Computed values

- NbHf2TiO8 in C2/m: r2SCAN meta-GGA highest spin magnetic moment among all atomic sites 0.636 μB
- Cr2Ti4Na2O13 in C2/m: PBE+U highest spin magnetic moment among all atomic sites 2.380 μB
- HfFeLi2F8 in I-4: r2SCAN meta-GGA highest spin magnetic moment among all atomic sites 3.730 μB
- Sr3B2Mn3O12 in P-62m: PBE+U highest spin magnetic moment among all atomic sites 3.190 μB
- CrAl3O6 in R3, at 1.5 GPa: DFT (PBE) highest spin magnetic moment among all atomic sites 2.382 μB
- rock-salt EuTe: DFT (PBE) highest spin magnetic moment among all atomic sites 6.617 μB, Poisson's ratio (Voigt–Reuss–Hill average) 0.218, longitudinal wave speed cL in a polycrystal 3.132 km/s, transverse sound velocity vt of the polycrystalline aggregate 1.880 km/s, Debye temperature ΘD from the average sound velocity 190.0 K [experiment: ordered moment = 6.94 μB (NaCl type, for Eu, extrapolated to 0 K), Debye temperature = 189 K (NaCl type, from elastic constants)]
- Al2Cr2BaO7 in Cmcm: r2SCAN meta-GGA highest spin magnetic moment among all atomic sites 2.890 μB
- LiCaVF6 in P-31c, on the lattice of LiCaInF6: DFT (PBE) (remark: doubtful) highest spin magnetic moment among all atomic sites 1.534 μB
- FeInMnO4 in Imma: PBE+U highest spin magnetic moment among all atomic sites 4.550 μB
- Rb2MnTe2 in Ibam, at 8 GPa: WC highest spin magnetic moment among all atomic sites 4.056 μB
- MnFeC2O6 in R-3, +3% biaxial strain in the (0001) plane: DFT (PBE) highest spin magnetic moment among all atomic sites 4.240 μB, strain-induced change in total energy 11.98 meV atom⁻¹, ⟨σ∥⟩ (tension positive) 5.852 GPa
- ZrVS2Se2, sheet: DFT (PBEsol) (remark: doubtful) highest spin magnetic moment among all atomic sites 0.943 μB
- SnMn2NiO6 in R3, biaxially strained by +3% in the (0001) plane, cell otherwise fixed: HSE03 highest spin magnetic moment among all atomic sites 4.399 μB
- FeF2 in P42/mnm: DFT (PBEsol) highest spin magnetic moment among all atomic sites 3.563 μB [experiment: ordered moment = 3.93 μB (rutile, single crystal, for Fe, high-energy nonresonant magnetic x-ray diffraction)]
- Eu5BGe3 in P63/mcm: PBE+U highest spin magnetic moment among all atomic sites 6.750 μB
- Bi6VP4 in P63mc: DFT (PBE) highest spin magnetic moment among all atomic sites 0.000 μB